wurtzite GaP (P63mc) was studied in GGA-PBEsol (remark: doubtful), where its static dielectric constant ε0 equals 12. As measured, GaP (cubic, F-43m) has a static permittivity of 11.1.
Within GW (G0W0@PBE), Zr2N2O (P21/m) (+3% (001) biaxial strain) is found to have a calculated direct band gap of 2.243 eV.
Within GGA-PBE, WMgSr2O6 (Fm-3m) is found to have a Voigt–Reuss–Hill shear modulus of 81.70 GPa, a modulus of elasticity (Hill average) of 202.7 GPa, an elastic modulus C11 of 232.7 GPa, an elastic modulus C12 of 79.22 GPa and an elastic modulus C44 of 85.18 GPa.
Cd2BaSb2 (P-3m1) was studied in GGA-PBE, where its lattice parameter along the a axis equals 4.872 Å, its lattice constant c equals 8.156 Å, its mass density equals 6.000 g cm⁻³ and its mean distance to the closest neighbouring atom equals 3.057 Å. As measured, Cd2BaSb2 (P-3m1) has a = 4.77, c = 8.08 Å (single crystal, single-crystal X-ray diffraction).
Within GGA-PBE, SnHfSrBaO6 (P42/mmc) (remark: doubtful) is found to have a direction-averaged hole mass mh (harmonic mean) of 1.151 m_e.
Al2InP3 (Pmm2) (uniaxial [010] strain of +2%) was studied in GGA-PBE, where its strain-induced change in total energy equals 2.997 meV atom⁻¹ and its uniaxial normal stress (compression negative) equals 2.128 GPa.
wittichenite BiCu3S3 (-3.6% (100) biaxial strain) was studied in GGA-PBE, where its lattice parameter along the a axis equals 7.134 Å, its b equals 7.443 Å, its lattice constant c equals 10.03 Å, its mass density equals 6.183 g cm⁻³, its mean distance to the closest neighbouring atom equals 2.297 Å and its shortest S–neighbor distance in the first coordination shell equals 2.217 Å. Experimentally, BiCu3S3 (P212121) has a = 6.706 Å (300 K, powder XRD, on the paper's own axes). Experimentally, unstrained BiCu3S3 (wittichenite, P212121) has a density of 6.19 g/cm³ (calculated from X-ray cell).
Ge3Si2C (P3m1) (-1% (11-20) biaxial strain) was studied in GFN1-xTB (tight binding), where its DOS within ~0.2 eV of EF equals 0.128 states/eV per atom, its strain-induced change in total energy equals 1.222 meV atom⁻¹ and its average in-plane normal stress (+ tensile, − compressive) equals -1.089 GPa.
NiNbO4 (P2/c) was studied in CHGNet 0.3.0 (machine-learned potential) (remark: without LO-TO splitting), where its highest optical phonon frequency at Γ equals 557 1/cm.
Within GGA-PBEsol, SnCoSb2 (R3m) is found to have a mass density of 6.422 g cm⁻³, a mean distance to the closest neighbouring atom of 2.523 Å, a lattice parameter along the a axis of 4.226 Å, a lattice constant c of 21.12 Å and a mean bond length between the Co site and its 4 nearest neighbours of 2.442 Å.
HfSi3C4 (P3m1) (pressurized to 6 GPa) was studied in GFN1-xTB (tight binding) (remark: doubtful), where its conduction-band effective mass equals 2.99 m_e.
IrNiSi2 (Pm) was studied in GGA-PBEsol, where its formation energy from the elements equals -0.7 eV/atom.